Crystal; Symmetry; System; Method; Remark; Result; observed
Ga₂Al₅P₄Bi₃; R3m; -; GGA-PBEsol; -; bulk modulus 59 GPa; -
Ca₂MgPd₂; Immm; -; r²SCAN; -; density of states within about 0.2 eV of the Fermi level 0.399 states/eV per atom; -
Rb₂AuBr; P4/mmm; -; SCAN; -; calculated band gap 2.1 eV; -
V₅W₃; Cmmm; -; PET-MAD-S 1.6 (machine-learned potential); without LO-TO splitting; top optical phonon 274 cm-1; -
SrAlAuS₃; Cmcm; -; r²SCAN+SOC; -; energy of formation -1.2 eV/atom; -
Co2Pt8ZnCd; I4/mmm; at 15 GPa; MACE-MPA-0 (machine-learned potential); without LO-TO splitting; top optical phonon 244 cm-1; -
beta-BeO; -; -; MS-B86bl; -; volume 7 Å³/atom; volume = 6.97 Å³/atom (diffraction)
NaO3; P21; -0.5% uniaxial strain along [001]; r²SCAN; -; "lattice constant a 4.352 Å; lattice constant b 4.102 Å; lattice constant c 6.106 Å; density 2.271 g/cm³; mean distance to the nearest neighbour 1.598 Å; shortest distance from O to its first shell of neighbours 1.340 Å"; -